Computed values

EAM (force field) run on PtCoFe6 [Amm2] (remark: without LO-TO splitting) finished: highest optical phonon frequency at Γ = 326 cm^-1
PBE run on GaSr2SbO6 [I4/m] finished: electron effective mass = 0.31 m_0
PET-OMat-S (machine-learned potential) run on Pd2PtFe3 [P4/mmm] finished: V/N = 13.9 Å3/atom
Stillinger-Weber (force field) run on CdZnTe2 [P3m1] finished: V/N = 31.0 Å3/atom
PBE+D3(BJ) run on CdMg4Te5 [R3m] finished: electron effective mass = 0.15 m_0
PBE+D3(BJ) run on GaInTe2 [P-6m2] finished: elastic tensor component C44 = 9.68 GPa, Poisson's ratio from the Hill-averaged bulk and shear moduli = 0.248
PBE run on Al2GaScN4 [Pm], +0.75% uniaxial deformation along [010] finished: calculated bandgap energy = 3.03 eV
PBEsol run on hexagonal diplatinum silicide, -1.5% uniaxial deformation along [1-100] finished: unit-cell parameter a = 6.433 Å, c-axis length = 3.565 Å, mass density = 16.11 g cm⁻³, average nearest-neighbor distance = 2.412 Å, shortest bond length from Si to its first coordination sphere = 2.361 Å, distance from Si to its farthest first-shell neighbor = 2.541 Å; vs experiment: unstrained Pt2Si (C22, P-62m): a = 6.525, c = 3.603 Å; unstrained Pt2Si (β, Fe2P type, P-62m): density = 16.271 g/cm³ (X-ray density)
r2SCAN run on SiSn [P6_3mc] (remark: doubtful: it includes the strain energy of another functional's geometry) finished: ΔHf = 0.18 eV atom⁻¹
PBEsol run on GaLaTe2H2 [Pmm2] finished: ΔHf = -0.38 eV atom⁻¹
PBEsol run on YLaGeI2, 2D slab (remark: doubtful) finished: ionization potential = 4.61 eV
PET-MAD-S 1.6 (machine-learned potential) run on Mo2NbMg [P2/m] finished: arithmetic mean of the Voigt and Reuss shear moduli = 68.89 GPa, Hill-averaged Young's modulus = 181.6 GPa, Poisson's ratio from the Hill-averaged bulk and shear moduli = 0.318, polycrystalline P-wave velocity = 5.809 km s⁻¹, shear sound speed (polycrystalline) = 2.999 km s⁻¹, Debye temperature ΘD from the average sound velocity = 390.7 K
vdW-DF-C09 run on MoTl2O6 [P-31m] finished: calculated bandgap energy = 0.85 eV
PBEsol run on HfZrO4 [P4/mmm], 15 GPa finished: softest optical mode frequency at q = 0 (negative if unstable) = -171.4 cm^-1
PBE run on CoFe2 [Fmmm], -3% biaxial strain in the (001) plane, other dimensions held finished: Fermi-surface average of vF = 3.899 10⁵ m/s, electron spin polarization in an energy window around EF = -31.06 %, maximum atom-resolved spin moment = 2.497 μB, strain energy = 32.11 meV per atom, average in-plane stress (tensile positive) = -16.10 GPa
r2SCAN run on ZrHf2Y [Pmm2], +1.2% uniaxial deformation along [001] finished: D(E) averaged from about 0.2 eV below to about 0.2 eV above EF = 0.785 states/eV per atom, Fermi-surface average of vF = 2.978 10⁵ m/s, strain energy = 1.357 meV per atom, longitudinal stress in uniaxial tension (+) or compression (−) = 1.341 GPa
rev-vdW-DF2 run on Ge4SSe2Te [Pm] (remark: without LO-TO splitting) finished: highest optical phonon frequency at Γ = 285 cm^-1
PBE run on AlScYN3 [Imm2] finished: ΔHf = -1.39 eV atom⁻¹
r2SCAN run on Cu4ScY3 [Im-3m], under biaxial strain of +1.5% in the (001) plane finished: calculated bandgap energy = 0.00 eV
PBEsol run on TiSiN2O [Cc] (remark: doubtful) finished: directionally averaged hole effective mass (harmonic mean) = 2.179 m_0
CHGNet 0.3.0 (machine-learned potential) run on rocksalt aluminium nitride (remark: without LO-TO splitting) finished: highest optical phonon frequency at Γ = 287 cm^-1; vs experiment: AlN (F-43m): highest zone-centre phonon = 646 cm⁻¹ (film, infrared spectroscopic ellipsometry)
PBE run on GeBiSbTe4, sheet finished: calculated bandgap energy = 0.32 eV
PBEsol run on gamma-trisilicon tetranitride [Fd-3m], under biaxial strain of -0.8% in the (110) plane finished: electron effective mass = 0.38 m_0; vs experiment: Si3N4 (amorphous): electron mass = 0.5 m_e (film, approximate value)
r2SCAN run on MoWO6 [Imma], +1.5% uniaxial deformation along [010] finished: longitudinal stress in uniaxial tension (+) or compression (−) = 6.871 GPa
PBEsol run on Al2CuO2S2 [Imma], +0.5% uniaxial deformation along [010] finished: V/N = 12.9 Å3/atom
PBE run on WNbS2Te2 [P3m1] finished: total density of states (TDOS) at EF = 0.772 states/eV per atom
MACE-MPA-0 (machine-learned potential) run on ScBiFe2O6 [R3], -4.5% biaxial strain in the (0001) plane, other dimensions held finished: strain energy = 52.59 meV per atom, average in-plane stress (tensile positive) = -16.92 GPa
PBE+D3(BJ) run on tungsten(IV) sulfide [P6_3/mmc], under biaxial strain of +3% in the (0001) plane, other dimensions fixed finished: softest optical mode frequency at q = 0 (negative if unstable) = 25.31 cm^-1, mean high-frequency relative permittivity = 11.86; vs experiment: unstrained WS2 (3R, R3m): electronic permittivity = 19 (in the basal plane, 298 K, derived from reflectance at 0.83 um)
PBE run on O3-NaCoO2 [R-3m], at 10 GPa finished: unit-cell parameter a = 2.878 Å, c-axis length = 15.15 Å, mass density = 5.221 g cm⁻³, average nearest-neighbor distance = 2.013 Å, shortest bond length from O to its first coordination sphere = 1.927 Å, distance from O to its farthest first-shell neighbor = 1.927 Å; vs experiment: NaCoO2 (O3-type layered, R-3m) at ambient pressure: a = 2.886, c = 15.587 Å (300 K, hexagonal setting, synchrotron powder XRD)
PBE run on Co2AlPb2 [P-3m1], +2% biaxial strain in the (0001) plane finished: V/N = 20.3 Å3/atom
PBEsol run on VRb2CS [P-6m2] finished: V/N = 23.3 Å3/atom
revPBE run on Zr2SrPbO6 [I-42m] (remark: doubtful: it includes the strain energy of another functional's geometry) finished: ΔHf = -2.84 eV atom⁻¹